First-principles data

[PBE+D3(BJ)] Bi2O2BrCl (space group Imma): highest Γ-point phonon frequency of the simulation cell = 481.6 cm-1, mixing enthalpy with respect to P4/nmm BiOBr and P4/nmm BiOCl = 5.079 meV per atom
[rev-vdW-DF2] monoclinic NiFeB2 (space group P21/m, No. 11), (010) face, slab thickness = 7.5 Å (remark: doubtful): electron affinity = 5.51 eV
[r2SCAN] tetragonal Al2Au2Th (space group P4/nmm, No. 129), neutral thorium vacancy, 30-atom host supercell: average outward displacement of the defect's nearest neighbors = -0.003 angstrom, greatest distance moved by any host atom = 0.106 angstrom
[PBEsol] cubic ordered Zn0.25Cd0.75S (space group P-43m, No. 215): calculated density = 4.748 g/cc, average nearest-neighbour interatomic distance = 2.406 angstrom, lattice parameter a = 5.705 angstrom, mean separation ⟨d⟩ between cadmium and its 4 closest neighbors = 2.517 angstrom, mean separation ⟨d⟩ between zinc and its 4 closest neighbors = 2.340 angstrom
[LDA+SOC] WTaTeS3, isolated sheet: electronic density of states near the Fermi level (within about 0.4 eV) = 0.466 states/eV per atom
[r2SCAN] orthorhombic Al2Rb2As2O7 (space group Imm2, No. 44), nitrogen dopant on an oxygen site (3-fold site), 7.14% N doping (remark: doubtful): largest on-site spin moment = 0.564 Bohr magnetons
[PBE] rhombohedral ordered Hg0.5Zn0.5S (space group R3m, No. 160), neutral sulfur vacancy (next to 4 Zn), 32-atom host supercell: average outward displacement of the defect's nearest neighbors = -0.016 angstrom, greatest distance moved by any host atom = 0.735 angstrom
[PBEsol] hexagonal SnTi2 (space group P63/mmc, No. 194), (11-20) face, slab thickness = 7.0 Å: work function Φ = 4.34 eV
[PBEsol] Ga5P2As2Sb (space group I-4m2), (100) surface, 6.0 Å film: surface formation energy = 0.74 J/m²
[optB86b-vdW] orthorhombic VWC2 (space group Pmm2, No. 25), boron dopant on a carbon site (next to 4 V and 2 W), 25% B doping: electronic density of states near the Fermi level (within about 0.4 eV) = 0.808 states/eV per atom
[r2SCAN] L12 PdFe3 (space group Pm-3m, No. 221), (111) face, slab thickness = 6.5 Å: electronic density of states near the Fermi level (within about 0.2 eV) = 1.062 states/eV per atom, spin polarization around the Fermi energy = -82.46 %, largest on-site spin moment = 3.115 Bohr magnetons
[RPBE] tetragonal Ti4CS (space group I-4m2, No. 119), (100) face, slab thickness = 4.5 Å: electronic density of states near the Fermi level (within about 0.2 eV) = 0.769 states/eV per atom
[PBE] monoclinic ordered In0.625Ga0.125Al0.25P0.75As0.25 (space group Cm, No. 8): calculated density = 4.301 g/cc, average nearest-neighbour interatomic distance = 2.489 angstrom, lattice parameter a = 27.17 angstrom, lattice constant b = 4.125 angstrom, c-axis length = 7.149 angstrom, β angle of the conventional unit cell = 95.07 degrees
[LDA] CsK3Pb2O6 (space group Pm) (remark: doubtful: it includes the strain energy of another functional's geometry): mixing enthalpy with respect to Cmcm Cs2PbO3 and Cmcm K2PbO3 = -2.268 meV per atom
[LDA] monoclinic Ga3SeS2 (space group C2/m, No. 12), isolated sheet, thickness 1 layer: electron affinity = 4.15 eV
[PBEsol] Ga2AsSb (space group P3m1), (11-20) surface, 6.2 Å film: ionization potential (IP) = 5.04 eV
[r2SCAN] Cr (space group Im-3m), (111) surface, 11.4 Å film: average nearest-neighbour interatomic distance = 2.324 angstrom, slab thickness between the outermost nuclei = 10.12 angstrom, minimum distance between any two atoms = 2.185 angstrom
[PBE+D3(BJ)] hexagonal MoSnS4 (space group P-6m2, No. 187), phosphorus dopant on a sulfur site (next to 3 Mo), on 1 of 16 sublattice sites: lattice parameter a = 3.378 angstrom, c-axis length = 11.59 angstrom, mean dopant-site bond length (CN = 3) = 2.464 angstrom, lattice volume change on a per-atom basis = -1.641 %
[r2SCAN] cubic AlAgRbKF6 (space group F-43m, No. 216), neutral potassium vacancy, 40-atom host supercell: net spin magnetisation per cell = 1 Bohr magnetons, largest on-site spin moment = 0.184 Bohr magnetons
[HSE06] BiScSb2Te6, isolated sheet (remark: doubtful): ionization potential (IP) = 5.10 eV
[r2SCAN] monoclinic lanthanum orthotantalate (LaTaO4) (space group P2/c, No. 13), (010) face, slab thickness = 5.7 Å: surface formation energy = 0.66 J/m²
[SevenNet-0 (machine-learned potential)] rhombohedral ditantalum carbide (Ta2C) (space group R-3m, No. 166), (11-20) face, slab thickness = 4.6 Å: surface formation energy = 2.82 J/m²
[optB88-vdW] rutile iridium(IV) oxide, neutral interstitial oxygen, 24-atom host supercell: electronic density of states near the Fermi level (within about 0.4 eV) = 0.470 states/eV per atom
[PBEsol] CrB-type niobium monoboride: electronic density of states near the Fermi level (within about 0.4 eV) = 0.236 states/eV per atom
[PET-OMat-S (machine-learned potential)] cubic W7NbC8 (space group Fm-3m, No. 225): Voigt–Reuss–Hill shear modulus = 181.3 GPa, E_Hill = 468.9 GPa, C11 = 728.3 GPa, C12 = 203.0 GPa, C44 = 140.9 GPa, highest Γ-point phonon frequency of the simulation cell = 714.6 cm-1
[r2SCAN] orthorhombic NbZrHfN3 (space group Imm2, No. 44): electronic density of states near the Fermi level (within about 0.4 eV) = 0.320 states/eV per atom
[SevenNet-0 (machine-learned potential)] rhombohedral ordered Mg0.5Zn0.5O (space group R3m, No. 160), (11-20) face, slab thickness = 8.2 Å: surface formation energy = 1.13 J/m²
[SevenNet-0+D3(BJ) (machine-learned potential)] indium monophosphide (InP), (110) face, slab thickness = 12.6 Å: surface formation energy = 0.75 J/m²; vs measured: surface energy 0.86 J/m² ((110) face, fracture surface energy)
[PBEsol] tetragonal hafnium(IV) oxide, (100) face, slab thickness = 7.1 Å: calculated lowest direct band-gap energy E_dir = 3.671 eV; vs measured: bulk HfO2 (monoclinic, P21/c): smallest direct gap 5.61 eV (powder, 300 K, diffuse reflectance)
[LDA] tetragonal Al3Rh (space group P4/mmm, No. 123), (110) face, slab thickness = 10.1 Å: electronic density of states near the Fermi level (within about 0.2 eV) = 0.591 states/eV per atom
[SevenNet-0 (machine-learned potential)] LiLaTi2O6 (space group Pmm2), Nb substituting for Ti, 1 in 8: ΔE_sub = 1.62 eV
[revPBE+D3(BJ)] orthorhombic sodium bismuth disulfide (NaBiS2) (space group Fdd2, No. 43), (100) face, slab thickness = 6.1 Å: ionization potential (IP) = 4.76 eV